Computed values

Q: What does PBEsol+D3 give for CdO (I4/m)?
A: The calculated smallest valence-to-conduction band gap at the same k-point is 0.278 eV.
In the lab, CdO (Fm-3m) shows a smallest direct gap of 2.2 eV.

Q: What does DFT-PBEsol give for CsCaCO3F (P-6m2)?
A: The mean atomic volume is 15.9 Å^3/atom.
In the lab, CsCaCO3F (P-62m) shows a volume of 16.19 Å³/atom (293 K, diffraction).

Q: What does DFT-PBEsol give for In1 N6 Sc5 (Pmmm)?
A: The directional harmonic mean hole mass ⟨1/m<sub>h</sub>*⟩⁻¹ is 0.405 m_e, the Hill shear modulus is 146.0 GPa, the Young's modulus (Voigt–Reuss–Hill average) is 354.6 GPa, the Hill-averaged Poisson ratio is 0.215 and the polycrystalline longitudinal sound velocity is 8.852 km/s.

Q: What does PET-MAD-S 1.6 (machine-learned potential) give for In1 Pd1 Y1 (P-62m) (remark: without LO-TO splitting)?
A: The highest Γ-point phonon frequency is 164 cm^-1.

Task: estimate the hybrid DFT (HSE06) result for Al1 Pt2 Ti1 (Fm-3m).
Answer: calculated bandgap energy 0.00 eV

Q: What does EAM (force field) give for 2H-Ag (+4.5% shear strain between [0001] and [11-20])?
A: The softest optical mode frequency at q = 0 (negative if unstable) is 74.88 cm^-1.

Q: What does MACE-MPA-0 (machine-learned potential) give for In1 La1 O3 (P6<sub>3</sub>/mmc)?
A: The mean atomic volume is 16.1 Å^3/atom.
When In1 La1 O3 (Pnma) is measured, the volume is 13.97 Å³/atom (295 K, diffraction).

Task: estimate the DFT-PBEsol result for SrMg2InSn (I4mm).
Answer: softest optical mode frequency at q = 0 (negative if unstable) 69.55 cm^-1, phonon-limited basal-plane resistivity at room temperature 12.34 uOhm cm, 300 K lattice-scattering resistivity along c 28.91 uOhm cm, electron-phonon coupling strength λ 0.215 and electronic MFP λ<sub>e</sub> (T = 300 K) 17.03 nm

Task: estimate the DFT (r2SCAN) result for Al3 Ba4 Ga4 Si1 (I-42m).
Answer: formation energy -0.41 eV per atom

Q: What does rev-vdW-DF2 give for Mo1 N4 Nb1 Ti2 (P-6m2) (remark: doubtful: it includes the strain energy of another functional's geometry)?
A: The formation energy is -1.38 eV per atom.

Q: What does hybrid DFT (HSE06) give for N3 Ti1 V1 Zr1 (Imm2)?
A: The mean atomic volume is 10.0 Å^3/atom.

Q: What does DFT (r2SCAN) give for Cr1 Na2 Se4 Ti1 (P2/m) (remark: doubtful)?
A: The electronic density of states near the Fermi level (within about 0.2 eV) is 0.192 states/eV per atom.

Q: What does r²SCAN+rVV10 give for Ga1 Mn1 Ni2 (P4/mmm) (on the lattice of MnIr2Ga)?
A: The electronic density of states near the Fermi level (within about 0.2 eV) is 0.647 states/eV per atom, the mean Fermi velocity ⟨v<sub>F</sub>⟩ is 3.455 10⁵ m/s, the spin polarization P close to the Fermi level is -48.21 % and the maximum atom-resolved spin moment is 4.032 Bohr magnetons.
In the lab, unstrained Ga1 Mn1 Ni2 (L2_1, Fm-3m) shows an ordered moment of 3.86 μB (for Mn).

Q: What does hybrid DFT (HSE06) give for Si1 Ta2 (I4/mcm) (+1.5% biaxial strain in the (001) plane)?
A: The electronic density of states near the Fermi level (within about 0.2 eV) is 0.375 states/eV per atom, the elastic strain energy is 8.213 meV atom⁻¹ and the average of the two in-plane principal stresses (tension taken as positive) is 5.962 GPa.

Q: What does DFT (r2SCAN) give for Ni1 Pt1 Ru2 (Cmmm) (+0.8% biaxial strain in the (100) plane)?
A: The largest Pt–ligand distance in the first coordination shell is 2.685 angstrom and the out-of-plane strain normal to (100) is -0.768 %.

Q: What does HSE06+D3(BJ) give for InPS3 (C2/m)?
A: The mean atomic volume is 20.4 Å^3/atom.

Q: What does DFT-PBEsol give for Au1 Cu2 S4 Si1 (I-42m)?
A: The B<sub>0</sub> is 93 GPa.

Q: What does r²SCAN+SOC give for Ca4La4IrRu (I4/mmm)?
A: The mean atomic volume is 36.6 Å^3/atom.

Q: What does DFT (r2SCAN) give for Al5As3O3 (Pmm2)?
A: The softest optical mode frequency at q = 0 (negative if unstable) is 73.03 cm^-1.

Task: estimate the DFT-PBEsol result for CdCo3Al2 (P4/mmm).
Answer: ρλ perpendicular to the c-axis 12.90 10⁻¹⁶ Ω m², ρλ figure of merit for c-axis transport 20.01 10⁻¹⁶ Ω m², Hill-averaged Poisson ratio 0.269, polycrystalline longitudinal sound velocity 6.218 km/s, aggregate shear-wave velocity V<sub>S</sub> 3.498 km/s and Debye temperature (elastic) 502.8 K

Task: estimate the DFT (r2SCAN) result for Au3In (Pmmn) (+0.75% biaxial strain in the (001) plane) (remark: doubtful).
Answer: elastic strain energy 1.072 meV atom⁻¹

Task: estimate the DFT (r2SCAN) result for Ge1 Mn1 Rh1 Ti1 (F-43m) (remark: without LO-TO splitting).
Answer: highest Γ-point phonon frequency 266 cm^-1

Task: estimate the DFT (LDA) result for Ag2 Hg1 Se1 Si1 Te3 (Cm).
Answer: softest optical mode frequency at q = 0 (negative if unstable) 22.26 cm^-1

Task: estimate the TASK result for Cu1 Se2 Y1 (R-3m).
Answer: average electron effective mass 0.75 m_e

Task: estimate the DFT (r2SCAN) result for Co2 La1 N2 Sr1 (P-4m2) (remark: doubtful: a missing or small moment may come from starting with too little spin, or none).
Answer: mean atomic volume 16.3 Å^3/atom

Task: estimate the DFT-PBEsol result for ordered LaGaTe<sub>0.5</sub>Se<sub>1.5</sub> (Pm).
Answer: Hill shear modulus 38.99 GPa, Young's modulus (Voigt–Reuss–Hill average) 97.00 GPa, frequency of the highest optical mode at Γ in the computed cell 209.2 cm^-1, mixing energy relative to LaGaSe<sub>2</sub> and LaGaTe<sub>2</sub> in the Pmc21 structure 1.258 meV atom⁻¹, Hill-averaged Poisson ratio 0.244 and polycrystalline longitudinal sound velocity 4.199 km/s

Q: What does DFT (r2SCAN) give for Mo4 Ta1 (R-3m)?
A: The electronic density of states near the Fermi level (within about 0.2 eV) is 0.459 states/eV per atom.

Task: estimate the DFT-PBEsol result for InGa3PSb3 (P3m1).
Answer: formation energy -0.08 eV per atom

Q: What does DFT (r2SCAN) give for epsilon-Bi<sub>2</sub>O<sub>3</sub>?
A: The softest optical mode frequency at q = 0 (negative if unstable) is 32.09 cm^-1, the mean high-frequency relative permittivity is 5.128 and the directionally averaged long-wavelength refractive index is 2.265.
In experiments on Bi2O3 (monoclinic, P21/c), the refractive index is 2.45 (at 589 nm, only one index listed).

Task: estimate the GW (G0W0@r²SCAN) result for As1 F8 Mg1 O2 V1 (Cm).
Answer: calculated smallest valence-to-conduction band gap at the same k-point 6.452 eV

Q: What does DFT (LDA) give for Al2B3N5 (Imm2)?
A: The calculated smallest valence-to-conduction band gap at the same k-point is 3.123 eV.

Q: What does HSE06+BSE give for ilmenite-type NaMnCl<sub>3</sub> (+3% biaxial strain in the (11-20) plane)?
A: The binding energy of the lowest zero-momentum exciton is 1.043 eV and the BSE refractive index at 589 nm is 1.741.